Calculations on WMo3Te8 (Pm) with r2SCAN+rVV10 yield an electronic DOS in a window of about ±0.4 eV centered on the Fermi energy of 0.308 states/eV per atom. With PBE, we obtain for tetragonal HfGeO4 (I41md, no. 109) (remark: without LO-TO splitting) a top zone-centre optical mode of 797 1/cm. When Ni3TeO6 (R3) is measured, the volume is 10.37 Å³/atom (292 K, diffraction). With r²SCAN, we obtain for rhombohedral Ni3TeO6 (R3, no. 146) (spins antiparallel between neighbouring (10-10) planes) a V/N of 10.3 Å³ per atom. Calculations on TiTaSiGe (Pmm2) (-2% uniaxial strain along [010]) with r²SCAN yield a calculated Eg of 0.00 eV. With r²SCAN, we obtain for monoclinic W2GeSi3 (P2/m, no. 10) a heat of formation of -0.18 eV per atom. Experimentally, unstrained ZnS (F-43m) has a highest zone-centre phonon of 277.5 cm⁻¹ (16 K, Raman scattering). With PET-MAD-S 1.6 (machine-learned potential), we obtain for cubic ZnS (F-43m, no. 216) (keeping the ZnSe lattice) (remark: without LO-TO splitting) a top zone-centre optical mode of 212 1/cm. With PBE+D3(BJ), we obtain for trigonal VSSe (P3m1, no. 156) a V/N of 17.8 Å³ per atom. With SevenNet-0 (machine-learned potential), we obtain for HfSn2SiO8 (P3m1) a frequency of the lowest Γ-point optical mode (negative values denote imaginary frequencies) of -130.4 1/cm. Calculations on trigonal AlBNP (P3m1, no. 156) with LAK yield a V/N of 11.6 Å³ per atom. With PBEsol, we obtain for monoclinic LiBiV2O7 (C2, no. 5) (+1.6% [001] uniaxial strain) a calculated smallest valence-to-conduction band gap at the same k-point of 2.383 eV. Measurements on Cd3P2 (Pn-3m) find a volume of 22.25 Å³/atom (diffraction). With PET-OMat-S (machine-learned potential), we obtain for cubic Cd3P2 (Ia-3, no. 206) a V/N of 24.4 Å³ per atom. Experimentally, BN (hexagonal (h-BN), P63/mmc) has a smallest direct gap of 6.45 eV (film, doped, 300 K, photocurrent excitation spectroscopy). With r2SCAN+rVV10, we obtain for h-BN a calculated smallest valence-to-conduction band gap at the same k-point of 4.126 eV. Calculations on trigonal In3P2Sb (P3m1, no. 156) with MACE-MPA-0 (machine-learned potential) yield a second-order elastic constant C44 of 17.66 GPa, a Poisson's ratio (Voigt–Reuss–Hill average) of 0.331, an empirical-model Hv of 3.074 GPa, a polycrystalline P-wave velocity of 4.036 km/s, a transverse sound velocity vt of the polycrystalline aggregate of 2.030 km/s and a Debye temperature derived from elastic moduli of 219.1 K. With PBEsol, we obtain for trigonal CdZnSSe (P3m1, no. 156) a V/N of 23.4 Å³ per atom. Calculations on spinel MnGa2O4 (-3% [110] uniaxial strain) with PBEsol yield a calculated Eg of 0.87 eV. With optB86b-vdW, we obtain for orthorhombic VTi3Si8 (Amm2, no. 38) (remark: doubtful: it includes the strain energy of another functional's geometry) a heat of formation of -0.50 eV per atom. Calculations on rhombohedral MgCdSn2O6 (R3, no. 146) (biaxially strained by +1% in the (0001) plane) with HSE06@PBE yield a calculated Eg of 2.98 eV. Calculations on body-centered cubic Ag with LDA yield an electronic DOS in a window of about ±0.2 eV centered on the Fermi energy of 0.279 states/eV per atom and an avg. Fermi velocity vF of 13.76 10⁵ m/s. Calculations on SrAl4 (I4/mmm) with r²SCAN yield a frequency of the lowest Γ-point optical mode (negative values denote imaginary frequencies) of 63.80 1/cm. With LDA, we obtain for InAlP2 (P-4m2) (+1.6% biaxial strain in the (001) plane) a frequency of the lowest Γ-point optical mode (negative values denote imaginary frequencies) of 101.2 1/cm. Calculations on monoclinic GeSi5 (P2/m, no. 10) (at a pressure of 3 GPa) with PBEsol (remark: doubtful) yield an electron band mass of 0.25 mₑ. With SevenNet-l3i5 (machine-learned potential), we obtain for monoclinic TaWMo2 (P2/m, no. 10) (under biaxial strain of +2% in the (001) plane, other dimensions fixed) a strain-induced change in total energy of 22.14 meV atom⁻¹ and an average in-plane stress (σxx + σyy)/2 (tensile > 0) of 10.22 GPa. With PBEsol, we obtain for orthorhombic LiAuCl2 (Amm2, no. 38) a V/N of 20.1 Å³ per atom. Calculations on LiBiTi2O6 (P4/mmm) with SevenNet-0+D3(BJ) (machine-learned potential) yield a V/N of 11.5 Å³ per atom. Calculations on an atomically thin sheet of Mo2SSe3 (+2% in-plane uniaxial strain perpendicular to the shortest lattice vector, other dimensions fixed) with r²SCAN (remark: doubtful) yield an ionization energy of 5.52 eV. With r2SCAN+rVV10, we obtain for an atomically thin sheet of HfSe2 (keeping the TiSe2 lattice) a calculated smallest valence-to-conduction band gap at the same k-point of 1.496 eV. When Mo (Im-3m) is measured, the volume is 15.59 Å³/atom (diffraction). Calculations on Mo (Fm-3m) with optB88-vdW yield a V/N of 16.0 Å³ per atom. Calculations on tetragonal LuScO2Br2 (P4mm, no. 99) (biaxially strained by -3.6% in the (001) plane) with SevenNet-l3i5+D3(BJ) (machine-learned potential) (remark: without LO-TO splitting) yield a top zone-centre optical mode of 606 1/cm. With PBE, we obtain for tetragonal Sb2RhCoO6 (P4mm, no. 99) an electronic DOS in a window of about ±0.2 eV centered on the Fermi energy of 0.456 states/eV per atom. Calculations on hexagonal NbRuN2 (P-6, no. 174) with PBEsol yield a crystallographic density Dx of 8.551 g/cm3, a mean nearest-neighbour (NN) spacing of 2.013 Å, a lattice constant a of 5.114 Å, a unit cell dimension c of 5.710 Å and an average nearest-neighbor distance at the 6-coordinate Nb site of 2.146 Å. With LAK, we obtain for rhombohedral Sn2CGe (R3m, no. 160) a calculated Eg of 0.00 eV. Calculations on orthorhombic HfSnS4 (Imma, no. 74) with PBE+rVV10L (remark: doubtful) yield a hole effective mass (harmonic mean over directions) of 0.742 mₑ.